* cerium ruthenium silicide (CeRu₂Si₂) (space group I4/mmm): PBE+D3 mean atomic volume 16.6 Å³/atom [experimental value: volume = 17.15 Å³/atom (diffraction)]
* plumbous oxide (space group P4/nmm): BLYP (remark: it relaxed far from the starting structure) mean atomic volume 48.3 Å³/atom [experimental value: volume = 19.84 Å³/atom (diffraction)]
* indium monobromide (space group Cmcm): vdW-DF-cx mean atomic volume 30.8 Å³/atom [experimental value: volume = 32.67 Å³/atom (diffraction)]
* niobium(V) iodide (space group P$\bar{1}$): PBE+D3 mean atomic volume 37.2 Å³/atom [experimental value: volume = 37.95 Å³/atom (diffraction)]
* ThCr2Si2-type BaPd$_{2}$As$_{2}$ (space group I4/mmm): MS2 mean atomic volume 20.8 Å³/atom
* sodium ferrite (space group Pna2$_{1}$): HSE06+D3 mean atomic volume 13.2 Å³/atom [experimental value: volume = 13.60 Å³/atom (diffraction)]
* CsCl-type PdAl: PET-OMat (a learned potential that was trained on PBE), at its own relaxed structure and not DFT's mean atomic volume 14.6 Å³/atom
* orthorhombic barium diiodide (space group Pnma): LAK mean atomic volume 44.9 Å³/atom [experimental value: volume = 42.18 Å³/atom (diffraction)]
* manganese(II) metasilicate (space group P2$_{1}$/c): HSE06 mean atomic volume 11.7 Å³/atom [experimental value: volume = 11.39 Å³/atom (diffraction)]
* HoNiSb (space group F$\bar{4}$3m): r2SCAN mean atomic volume 20.7 Å³/atom [experimental value: volume = 20.46 Å³/atom (diffraction)]
* η-TiNi3 (space group P63/mmc): BEEF-vdW mean atomic volume 11.9 Å³/atom [experimental value: volume = 11.67 Å³/atom (diffraction)]
* Cs$_{2}$HgSn$_{3}$Se$_{8}$ (space group P2$_{1}$2$_{1}$2$_{1}$): r2SCAN mean atomic volume 35.4 Å³/atom [experimental value: volume = 33.20 Å³/atom (293 K, diffraction)]
* Pb2V2O5(SeO3)2 (space group P-1): B3LYP mean atomic volume 15.2 Å³/atom [experimental value: volume = 14.04 Å³/atom (293 K, diffraction)]
* wurtzite InN (space group P63mc): HSE06 mean atomic volume 15.4 Å³/atom [experimental value: volume = 15.39 Å³/atom (diffraction)]
* sodium metaborate (space group R$\bar{3}$c): r2SCANh mean atomic volume 10.7 Å³/atom [experimental value: volume = 11.08 Å³/atom (diffraction)]
* Mg$_{3}$Cd (space group P6$_{3}$/mmc): HSE06 mean atomic volume 21.9 Å³/atom
* LBO (LBO): HSE06+D3 mean atomic volume 8.7 Å³/atom [experimental value: volume = 9.09 Å³/atom (98 K, diffraction)]
* tetragonal magnesium dihydride: revPBE+D3 mean atomic volume 9.6 Å³/atom [experimental value: volume = 10.27 Å³/atom (diffraction)]
* sodium trihydrogen selenite (space group P2$_{1}$/c): r2SCANh mean atomic volume 11.9 Å³/atom
* inverse Heusler Fe$_{2}$CoSi (space group F$\bar{4}$3m): MS2 mean atomic volume 10.7 Å³/atom
* β-Ti$_{3}$Au: MACE-MPA-0 (a learned potential that was trained on PBE), at its own relaxed structure and not DFT's mean atomic volume 16.5 Å³/atom [experimental value: volume = 16.54 Å³/atom (diffraction)]
* CdSb-type zinc monoarsenide: B3LYP mean atomic volume 20.9 Å³/atom [experimental value: volume = 19.46 Å³/atom (100 K, diffraction)]
* HgCl2 (space group Pnma): AM05 (remark: it relaxed far from the starting structure) mean atomic volume 51.4 Å³/atom [experimental value: volume = 27.37 Å³/atom (diffraction)]
* Cu2ZnGeSe4 (space group I-4): revPBE+D3 mean atomic volume 21.3 Å³/atom [experimental value: Cu2ZnGeSe4 (I-42m): volume = 21.73 Å³/atom (diffraction)]
* stibnite diantimony trisulfide (space group Pnma): MS2 mean atomic volume 25.1 Å³/atom [experimental value: volume = 24.37 Å³/atom (diffraction)]
* indium sesquitelluride (space group Imm2): optB88-vdW mean atomic volume 36.9 Å³/atom [experimental value: In2Te3 (F-43m): volume = 35.18 Å³/atom (diffraction)]
* C15 LuIr$_{2}$: vdW-DF-cx mean atomic volume 17.1 Å³/atom [experimental value: volume = 17.25 Å³/atom (diffraction)]
* 1T-titanium(IV) selenide: BLYP (remark: it relaxed far from the starting structure) mean atomic volume 43.0 Å³/atom [experimental value: volume = 21.80 Å³/atom (diffraction)]
* PbCu$_{2}$O$_{2}$ (space group C2/c): MS2 mean atomic volume 14.6 Å³/atom [experimental value: volume = 15.08 Å³/atom (diffraction)]
* lithium orthothiogermanate (space group Pnma): BEEF-vdW mean atomic volume 19.0 Å³/atom [experimental value: volume = 18.59 Å³/atom (diffraction)]
* fluorite-type lutetium dihydride: PBEsol mean atomic volume 10.2 Å³/atom [experimental value: volume = 10.62 Å³/atom (diffraction)]
* iron(II) sulphate (space group Pnma): r2SCAN+U mean atomic volume 11.9 Å³/atom [experimental value: volume = 11.81 Å³/atom (293 K, diffraction)]